DFT results

GGA-PBE run on MnFePtPd (space group Pmmm) finished: net magnetic moment μ = 0.00 μ_B/atom
WC run on Bi1 Sb5 Se9, sheet finished: CBM depth below vacuum = 4.95 eV
GGA-PBE run on Ba1 O6 Pb1 Ti2 (space group Pmm2, No. 25), -1.5% (100) biaxial strain finished: maximum first-shell Ti–neighbour separation r_max = 2.005 angstrom, strain component in the direction normal to (100) = 1.118 %
HSE run on ordered HgSe0.5Te0.5 (space group P3m1, No. 156) finished: calculated energy band gap = 0.00 eV
GGA-PBE run on SnPtSe2S2, sheet, +4.5% biaxial strain in its plane finished: softest optical mode frequency at q = 0 (negative if unstable) = 84.93 cm^-1
GGA-PBEsol run on Mn2 Sb2 Sc1 (space group P-3m1, No. 164) finished: net magnetic moment μ = 0.00 μ_B/atom
GGA-PBE run on Na1 O10 Ta3 Zn2 (space group P4/mmm, No. 123) finished: D_calc = 6.227 g/cm³, ⟨d_NN⟩ = 2.055 angstrom, lattice parameter along the a axis = 3.916 angstrom, c-axis lattice parameter = 14.89 angstrom, average Zn-site bond length (12 nearest neighbors) = 2.777 angstrom
PET-OMAD-S (machine-learned potential) run on C2 Si1 Zr1 (space group P63mc, No. 186) finished: softest optical mode frequency at q = 0 (negative if unstable) = 59.89 cm^-1
HSE06@PBE run on O5 Sb1 Ta1 (space group I4mm, No. 107), under an applied pressure of 6 GPa finished: calculated energy band gap = 3.90 eV
optB88-vdW run on titanium(III) nitride, using the ZrN cell parameters finished: density of electronic states g(E) within roughly 0.2 eV on either side of the Fermi level = 0.628 states/eV per atom, mean Fermi speed = 5.110 10⁵ m/s, Hill shear modulus = 81.43 GPa, Young's modulus (Voigt–Reuss–Hill average) = 184.0 GPa, elastic stiffness coefficient c11 = 141.0 GPa, elastic stiffness coefficient c12 = 53.83 GPa [experimental value: unstrained TiN (NaCl type, Fm-3m): Young's modulus = 390 GPa; unstrained TiN (cubic, Fm-3m): shear modulus = 192 GPa]
GGA-PBE run on Ba1 O6 Pb1 Zr2 (space group Pmm2, No. 25), ε_biax = +3% in the (100) plane, all other strains zero (remark: doubtful) finished: directionally averaged hole effective mass (harmonic mean) = 1.855 m_e
r²SCAN run on O1 Te2 Y2 (space group P-6m2, No. 187), under uniaxial strain of +2% in the [0001] direction finished: V/N = 28.2 Å³/atom
GGA-PBE run on Al2 B1 N3, sheet, under an in-plane biaxial strain of -2% (remark: without LO-TO splitting) finished: maximum zone-center phonon frequency (no LO-TO splitting) = 1237 cm^-1
PET-OMat-S (machine-learned potential) run on ThGa2 (space group P6/mmm), +0.75% biaxial strain in the (0001) plane finished: softest optical mode frequency at q = 0 (negative if unstable) = 46.16 cm^-1
r²SCAN run on cubic perovskite strontium zirconium trioxide finished: Hill shear modulus = 98.08 GPa, Young's modulus (Voigt–Reuss–Hill average) = 246.0 GPa, energy difference ΔE with respect to the Pnma phase = 48.33 meV atom⁻¹, Hill-averaged Poisson ratio = 0.254, polycrystalline P-wave velocity = 7.514 km/s [experimental value: SrZrO3 (Pnma): Poisson's ratio = 0.25; SrZrO3 (perovskite, Pnma): Young's modulus = 169.5 GPa (ceramic, pressureless sintered, nanoindentation)]
PET-OMat-S (machine-learned potential) run on In1 Te3 (space group R3m, No. 160) finished: V/N = 31.7 Å³/atom
HSE run on ZrO2 (space group Ccce), on the lattice of TiO2 finished: calculated energy band gap = 5.53 eV [experimental value: ZrO2 (phase not stated): band gap = 5.8 eV (gate oxide)]
r²SCAN run on In2 Ni3 Sb2 (space group Cm, No. 8) finished: density of electronic states g(E) within roughly 0.2 eV on either side of the Fermi level = 0.442 states/eV per atom
GGA-PBEsol run on Au1 Cu1 Sn2 (space group P-31m, No. 162), under uniaxial strain of +2.4% in the [1-100] direction finished: lattice parameter along the a axis = 7.463 angstrom, c-axis lattice parameter = 5.227 angstrom, D_calc = 10.04 g/cm³, ⟨d_NN⟩ = 2.682 angstrom, shortest Sn–neighbor distance in the first coordination shell = 2.742 angstrom, maximum first-shell Sn–neighbour separation r_max = 2.861 angstrom
GGA-PBE run on BaCaIrO4 (space group I4mm) finished: density of electronic states g(E) within roughly 0.2 eV on either side of the Fermi level = 0.559 states/eV per atom
GGA-PBEsol run on N2 Pb1 V1 (space group R-3m, No. 166) (remark: doubtful) finished: density of electronic states g(E) within roughly 0.2 eV on either side of the Fermi level = 0.321 states/eV per atom
r²SCAN run on Li2 O6 W1 Zr1 (space group R3, No. 146) (remark: doubtful) finished: electron band mass = 1.26 m_e
GGA-PBE run on Nb2SC MAX phase finished: density of electronic states g(E) within roughly 0.2 eV on either side of the Fermi level = 0.413 states/eV per atom
PBEsol+D3(BJ) run on clinopyroxene magnesium metagermanate, under an applied pressure of 6 GPa finished: calculated smallest direct gap = 2.744 eV [experimental value: MgGeO3 (Pbca) at ambient pressure: optical gap = 5.68 eV (polycrystal, 295 K, diffuse reflectance)]